First-principles data

crystal; space group; system; functional; remark; result; expt.
Sr2MoO5; I4mm, No. 107; -; AM05; -; hole effective mass (harmonic mean over directions) 3.356 m_e; -
CaHgZnSi2; I-4m2; -; DFT (PBEsol); -; DOS within ~0.2 eV of E_F 0.185 states/eV per atom; -
Pd2Ni3In2; C2/m, No. 12; shear strain of +1.5% between the [100] and [010] directions; HSE06 hybrid DFT; -; computed E_gap 0.00 eV; -
BYNO; Fm-3m, No. 225; (001) in-plane biaxial strain of +1.6%; PET-OMAD-S (machine-learned potential); without LO-TO splitting; highest optical phonon frequency at Γ 769 1/cm; unstrained Ba2YNbO6 (Fm-3m): highest zone-centre phonon = 806 cm⁻¹ (powder, Raman)
Ba2SnGeO6; P4/mmm, No. 123; -; SevenNet-l3i5 (machine-learned potential); -; "modulus of rigidity (Hill average) 95.66 GPa; Young's modulus (Voigt–Reuss–Hill average) 233.9 GPa; elastic stiffness c11 254.3 GPa; elastic stiffness c12 87.20 GPa; elastic stiffness c13 84.35 GPa; elastic stiffness c33 243.8 GPa"; -
Nb3GaC2; P63/mmc; -; PET-OMAD-S (machine-learned potential); -; lowest optical-branch frequency at the BZ center (negative for an imaginary mode) 63.00 1/cm; -
HfPt2Ni; I4/mmm, No. 139; -; PET-OMat-S (machine-learned potential); -; "modulus of rigidity (Hill average) 86.38 GPa; Young's modulus (Voigt–Reuss–Hill average) 227.9 GPa; elastic stiffness c11 274.6 GPa; elastic stiffness c12 170.2 GPa; elastic stiffness c13 173.6 GPa; elastic stiffness c33 310.4 GPa"; -
W2Mo2Se3Te5; P3m1, No. 156; (0001) in-plane biaxial strain of -4.5%; r2SCAN+rVV10; -; computed minimum direct energy gap 0.938 eV; -
RbAgSiF6; P312, No. 149; -; rMS-RPBEl; -; mean atomic volume 19.5 Å³ per atom; -
PdHF6; C2/m, No. 12; (001) in-plane biaxial strain of -0.75%; PBEsol+DMFT; -; "maximum long-time d-shell magnetic moment in the paramagnetic phase 0.582 μ_B; largest instantaneous d-shell moment m_inst 1.328 μ_B"; -
CaZnAsH; R-3m; -; MACE-MPA-0 (machine-learned potential); -; lowest optical-branch frequency at the BZ center (negative for an imaginary mode) 75.19 1/cm; -
FePd6Ni; P4/mmm; -; MACE-MPA-0 (machine-learned potential); -; ΔH_f -0.04 eV/atom; -
MnNiGa4; P4/mmm, No. 123; constrained to the MnNiSi4 lattice; r2SCAN meta-GGA; -; net magnetization 0.36 μB per atom; -
Co2CuAl; P4/mmm; -; DFT (PBEsol); without LO-TO splitting; highest optical phonon frequency at Γ 347 1/cm; -
InAl4Sb2As3; I-4m2, No. 119; -; r2SCAN meta-GGA; -; computed minimum direct energy gap 1.102 eV; -
HfTa2W8; C2/m; -; r2SCAN meta-GGA; -; "shortest Ta–neighbor distance in the first coordination shell 2.739 angstrom; longest center-to-vertex distance in the Ta coordination polyhedron 3.258 angstrom"; -
BF2; Fm-3m, No. 225; -; DFT-LDA; -; computed E_gap 0.00 eV; -
Ge2SnSiO8; Pmmm, No. 47; -; MACE-MPA-0+D3(BJ) (machine-learned potential); -; mean atomic volume 9.8 Å³ per atom; -
VPd5; Cmmm, No. 65; (100) in-plane biaxial strain of -1.6%; PBEsol+DMFT; -; "maximum long-time d-shell magnetic moment in the paramagnetic phase 1.092 μ_B; largest instantaneous d-shell moment m_inst 2.164 μ_B; mass enhancement factor 1.680"; -
C2H12B2N2; P21/c, No. 14; 4 GPa; ωB97X; -; computed E_gap 12.66 eV; -
Ba4Hf3S10; I4/mmm, No. 139; shear strain of +1.2% between the [100] and [001] directions; HSE06 hybrid DFT; -; computed E_gap 1.42 eV; -
C14H18Ag2Cl4N2; C2/m, No. 12; -; PBEsol+D3(BJ); doubtful; hole effective mass (harmonic mean over directions) 2.776 m_e; -
Sc2CuAgO4; C2/m, No. 12; -; DFT (PBEsol); -; hole effective mass (harmonic mean over directions) 1.291 m_e; -
C2H6Zn; P21/c, No. 14; -; rMGGAC; doubtful; hole effective mass (harmonic mean over directions) 2.724 m_e; -
ScPtSi; I41md, No. 109; -; MACE-MPA-0 (machine-learned potential); -; "elastic stiffness c11 106.8 GPa; elastic stiffness c12 110.5 GPa; elastic stiffness c13 117.5 GPa; elastic stiffness c33 236.5 GPa; elastic stiffness c44 36.73 GPa"; -
Sc3GaSb4Se4Te8; Pm, No. 6; -; rev-vdW-DF2; -; "density 5.798 g cm⁻³; mean nearest-neighbour (NN) spacing 2.841 angstrom; unit cell dimension a 7.145 angstrom; unit-cell edge length b 4.108 angstrom; c-axis lattice parameter 20.00 angstrom; angle β between the conventional lattice vectors a and c 98.14 deg"; -
TiPtNi2Si4; Pm, No. 6; -; LAK; doubtful: it includes the strain energy of another functional's geometry; ΔH_f -0.35 eV/atom; -
Pd3TeSSe4; P3m1; +0.5% biaxial strain in the (0001) plane; rev-vdW-DF2; -; "DOS within ~0.2 eV of E_F 0.449 states/eV per atom; strain energy per atom 0.421 meV/atom; average in-plane normal stress (+ tensile, − compressive) 0.638 GPa"; -
Na4GaBr5; C2/m, No. 12; -; r2SCAN meta-GGA; -; hole effective mass (harmonic mean over directions) 1.544 m_e; -
SiO2; Cc; +1.5% biaxial strain in the (001) plane, other dimensions held; HSE06 hybrid DFT; doubtful; hole effective mass (harmonic mean over directions) 2.071 m_e; -
CO2; Cmce; at 0.5 GPa; DFT-LDA; -; hole effective mass (harmonic mean over directions) 2.101 m_e; -
FeIr3Ga4; Im-3m, No. 229; -; r2SCAN meta-GGA; -; "density 14.13 g cm⁻³; mean nearest-neighbour (NN) spacing 2.591 angstrom; unit cell dimension a 5.984 angstrom; average nearest-neighbor distance at the 8-coordinate Fe site 2.591 angstrom"; -